Simulation summary

Bi2S3 (bismuth trisulfide) [R-3m, No. 166] by r²SCAN+rVV10 => mean atomic volume 26.2 Å³/atom; vs observed: Bi2S3 (Pnma): volume 25.35 Å³/atom (diffraction)
AlScY [I4/mmm, No. 139] by r²SCAN => mean atomic volume 25.5 Å³/atom
GaAg4Pt4 [P-3m1, No. 164] by r²SCAN => mean atomic volume 16.7 Å³/atom
Nb6AsSeS6 [Pm, No. 6] by r²SCAN => mean atomic volume 20.1 Å³/atom
1T-vanadium(IV) selenide by r²SCAN => mean atomic volume 21.6 Å³/atom
Ti8La7Sb9O48 [P3, No. 143] by HSE => mean atomic volume 13.5 Å³/atom
Pt2Rh3Ge [P3m1, No. 156] by r²SCAN+rVV10 => mean atomic volume 14.2 Å³/atom
Tl4SiCS6 [P-1, No. 2] by r²SCAN+rVV10 => mean atomic volume 25.0 Å³/atom
Ta3Ge [P42/n, No. 86] by r²SCAN => mean atomic volume 17.2 Å³/atom
alpha-aluminium oxide by r²SCAN => mean atomic volume 8.5 Å³/atom; vs observed: volume 8.48 Å³/atom (diffraction)
Al6Co8Y9Lu [Pm, No. 6] by r²SCAN => mean atomic volume 19.5 Å³/atom
Th2Zn6Lu2O6S7 [P-4m2, No. 115] by r²SCAN => mean atomic volume 18.1 Å³/atom
PbO2 (lead(IV) oxide) [Pnma, No. 62] by r²SCAN => mean atomic volume 13.3 Å³/atom; vs observed: PbO2 (P42/mnm): volume 13.88 Å³/atom (diffraction)
Al5Pt4Ir8Sc9CsTe2 [P3m1, No. 156] by r²SCAN => mean atomic volume 19.0 Å³/atom
Al3Hf4Ge5 [Pmm2, No. 25] by r²SCAN => mean atomic volume 17.7 Å³/atom
Hf8Sc7Pb6N12 [C2/m, No. 12] by r²SCAN => mean atomic volume 15.7 Å³/atom